chalcopyrite SnMgP2 by r2SCAN meta-GGA -> volume 25.0 Å³ per atom
ZrZn12Si5O24 in P1, no. 1 by r²SCANh -> magnetic moment 0.00 μB per atom
MnCa6N5 in P6_3/mcm, no. 193, (10-11) facet by r2SCAN meta-GGA -> surface energy 1.09 J/m²
V5Ge2B in I4/mcm by r2SCAN meta-GGA -> volume 12.4 Å³ per atom
CdAsP in Pna2_1, no. 33, (100) facet by r²SCAN+rVV10 -> semilocal ionisation energy 4.83 eV, semilocal electron affinity 3.44 eV
Ga3CuSc2 in Pmm2, no. 25 by r²SCAN+rVV10 -> shear modulus 68 GPa, Young's modulus 166 GPa
HgAg4Si2S7 in Cc, no. 9, (11-1) facet by r2SCAN meta-GGA -> surface energy 0.28 J/m²
VS (vanadium monosulfide) in P6_3/mmc, no. 194, Al in an interstitial position by r2SCAN meta-GGA -> binding energy of one added Al atom -5.81 eV, voltage for one added Al atom -1.94 V, volume that one added Al atom takes up 21.0 Å³, change of the cell's net moment with one Al atom added 1 μB
ZnNi2La2 in Immm, no. 71 by r²SCAN+rVV10 -> shear modulus 21 GPa, Young's modulus 58 GPa
Mg3Pd5 in Pbam by r2SCAN meta-GGA -> density 8.18 g/cm³, cohesive energy 3.83 eV/atom, states at Fermi level 0.275 per eV per atom
ZnK2GeTe4 in I-42m, no. 121, (110) facet by r²SCAN+rVV10 -> ionization energy 3.25 eV
MgZrNiZn3 in R3m by r2SCAN meta-GGA -> volume 15.3 Å³ per atom
BiY3O6 in R-3, no. 148, (0001) facet by r2SCAN meta-GGA -> surface energy 0.90 J/m²
P2Te2O9 in Cc by r²SCAN+rVV10 -> computed band gap 4.25 eV; vs experiment: band gap = 4.3 eV
ordered Sc4.5Al1.5N in P-3m1, no. 164 by r2SCAN meta-GGA -> shear modulus 60 GPa, Young's modulus 148 GPa
Hf2CaN3 in Pnma, no. 62 by r2SCAN meta-GGA -> shear modulus 162 GPa, Young's modulus 386 GPa
NiPr3 in Pnma, no. 62, (010) facet by r2SCAN meta-GGA (remark: on (010), with the saddle 0.76 eV below the gas) -> barrier to splitting gaseous H2O in r2SCAN 0.00 eV
PdCs2As2 in Cmcm, no. 63 by r²SCANh -> magnetic moment 0.00 μB per atom
Hf5Zr20C25O in I4, no spin by r2SCAN meta-GGA -> volume 12.9 Å³ per atom
Co4ThNd in R3m, no. 160 by r2SCAN meta-GGA -> formation energy 0.01 eV per atom
Rb2CO3 (rubidium carbonate) in P2_1/c, no. 14, (010) facet by r²SCAN+rVV10 -> surface energy 0.43 J/m²
Ga3Tb in P6_3/mmc, no. 194 by r2SCAN meta-GGA -> shear modulus 48 GPa, Young's modulus 120 GPa
Pt2Cu3 in R-3m by r²SCAN+rVV10 -> volume 13.1 Å³ per atom
Tl7S5 in C2/m, no. 12, (201) facet by r2SCAN meta-GGA -> surface energy 0.10 J/m²
Sc2NH in P3m1 by DFT (PBEsol) -> computed band gap 0.00 eV
ScMnSi in Pnma by r2SCAN meta-GGA -> bulk modulus 91 GPa
In2Ni21P6 in Fm-3m, no. 225 by r2SCAN meta-GGA -> shear modulus 61 GPa, Young's modulus 165 GPa
SnHf3O8 in P2, no. 3 by r2SCAN meta-GGA -> depth of the self-trapped hole's level 1.96 eV, hole self-trapping energy 0.74 eV, depth of the level of a hole self-trapped on O 1.96 eV
Hf4NaN5 in I4/m, no. 87 by r2SCAN meta-GGA -> bulk modulus 241 GPa
PbAl2O4 (lead aluminate) in Ama2, no. 40 by r2SCAN meta-GGA -> density 5.42 g/cm³, energy above competing phases 5 meV/atom, cohesive energy 5.76 eV/atom; vs experiment: PbAl2O4 (P21): density = 5640 kg/m³
calcite-type aluminum orthoborate in R-3c, no. 167 by HSE06 hybrid DFT -> computed band gap 7.95 eV
Zr7CuO16 in P1, no. 1 by r2SCAN meta-GGA -> magnetic moment 0.00 μB per atom